Computed values

Task: estimate the DFT-PBE result for a two-dimensional (2D) nanosheet of GeSb2Se4 (remark: without LO-TO splitting).
Answer: maximum zone-center phonon frequency (no LO-TO splitting) 212 cm-1

Q: What does DFT-PBEsol give for TiGe2TaO6 (space group P4/mmm)?
A: The average DOS within approximately ±0.2 eV of the Fermi level is 0.314 states/eV per atom.

Q: What does PET-OMAD-S (machine-learned potential) give for Li6SiMoO8 (space group Pm)?
A: The atomic volume is 10.5 Å3/atom.

Task: estimate the rSCAN result for WC-type tantalum monoarsenide (+1.5% isotropic strain within the (0001) plane).
Answer: atomic volume 17.7 Å3/atom

Task: estimate the DFT-r2SCAN result for SnSiGeO6 (space group P1) (-1.5% biaxial strain in the (001) plane) (remark: doubtful).
Answer: hole eff. mass (directional harmonic avg.) 4.087 m_0

Q: What does PBE+D3(BJ) give for Sn3TiS8 (space group Pm) (+1.6% isotropic strain within the (001) plane)?
A: The average DOS within approximately ±0.4 eV of the Fermi level is 0.139 states/eV per atom, the elastic strain energy is 4.693 meV per atom and the average in-plane stress (tensile positive) is 2.177 GPa.

Q: What does GFN1-xTB (tight binding) give for zinc-blende gallium(III) arsenide (space group F-43m) (under uniaxial strain of +2% in the [111] direction, other dimensions fixed) (remark: without LO-TO splitting)?
A: The maximum zone-center phonon frequency (no LO-TO splitting) is 208 cm-1.
Experiment gives unstrained GaAs (F-43m) a highest zone-centre phonon of 267.5 cm⁻¹ (zone-centre TO phonon).

Task: estimate the PBE+D3(BJ) result for Bi3SbSeTe5 (space group Pm) (uniaxially strained by -1.6% along [100]).
Answer: elastic strain energy 1.263 meV per atom and axial stress under uniaxial loading (tensile positive) -0.778 GPa

Task: estimate the DFT-PBEsol result for alpha-cobalt metal (space group P6_3/mmc) (under 10 GPa).
Answer: atomic volume 10.0 Å3/atom
When Co (P63/mmc) at ambient pressure is measured, the volume is 11.08 Å³/atom (diffraction).

Task: estimate the r2SCAN+rVV10 result for Pd2ThH2 (space group P6/mmm).
Answer: atomic volume 13.4 Å3/atom

Task: estimate the DFT-PBE result for wurtzite gallium(III) phosphide (space group P6_3mc) (-1% isotropic strain within the (0001) plane).
Answer: hole eff. mass (directional harmonic avg.) 0.250 m_0, elastic strain energy 2.485 meV per atom and average in-plane stress (tensile positive) -1.945 GPa
When unstrained GaP (F-43m) is measured, the hole mass is 0.5 m_e (298 K).

Task: estimate the DFT-PBEsol result for MgZnSc4Se8 (space group F-43m) (-3% biaxial strain in the (001) plane).
Answer: theoretical VBM–CBM gap 0.33 eV

Q: What does rVV10 give for lead(II) selenite (space group P2_1/m) (-0.8% isotropic strain within the (001) plane)?
A: The cell length a is 4.497 Å, the length of lattice vector b is 5.566 Å, the c is 6.728 Å, the mass per unit volume is 6.871 g/cm³, the average nearest-neighbor distance is 1.903 Å and the shortest Se nearest-neighbour distance is 1.728 Å.
When PbSeO3 (P21/m) is measured, a = 4.544, b = 5.514, c = 6.634 Å (single crystal, single-crystal X-ray diffraction, on the paper's own axes). When unstrained PbSeO3 (molybdomenite, monoclinic, P21/m) is measured, the density is 7.07 g/cm³ (directly measured density).

Task: estimate the DFT-PBEsol result for Fe2SbTe (space group P-6m2) (+1.6% uniaxial strain along [0001], other dimensions held).
Answer: net magnetization 0.59 μB/atom

Q: What does DFT-PBEsol give for SnGeCS (space group R3m)?
A: The atomic volume is 18.9 Å3/atom.

Q: What does DFT-PBEsol give for TaTiBa2O6 (space group P4/mmm) (+0.5% isotropic strain within the (001) plane)?
A: The strain perpendicular to the (001) plane is -0.314 %.

Q: What does SevenNet-l3i5 (machine-learned potential) give for Ti2HfPb3O9 (space group P4mm)?
A: The atomic volume is 14.2 Å3/atom.

Task: estimate the PET-MAD-S 1.6+D3(BJ) (machine-learned potential) result for rubidium tin tribromide (space group Pm-3m) (+0.5% isotropic strain within the (111) plane) (remark: without LO-TO splitting).
Answer: maximum zone-center phonon frequency (no LO-TO splitting) 70 cm-1

Task: estimate the DFT-PBE result for Al3B3N5P (space group P3m1) (remark: doubtful: it includes the strain energy of another functional's geometry).
Answer: formation energy from the elements -0.31 eV per atom

Task: estimate the DFT-r2SCAN result for Mo2W5 (space group Fmmm) (uniaxially strained by +1.2% along [010]).
Answer: theoretical VBM–CBM gap 0.00 eV

Task: estimate the DFT-r2SCAN result for TlNaSe2 (space group I-4m2).
Answer: formation energy from the elements -0.34 eV per atom

Task: estimate the PBE+U result for VZnNaO4 (space group Cmcm).
Answer: maximum local spin moment 0.000 μ_B

Q: What does SevenNet-0 (machine-learned potential) give for GaPN2O (space group Cm) (+3% biaxial strain in the (001) plane)?
A: The atomic volume is 12.9 Å3/atom.

Q: What does PBE+D3(BJ) give for WNbS3Te (space group P3m1) (-3% isotropic strain within the (0001) plane)?
A: The average DOS within approximately ±0.2 eV of the Fermi level is 0.328 states/eV per atom and the average in-plane stress (tensile positive) is -6.375 GPa.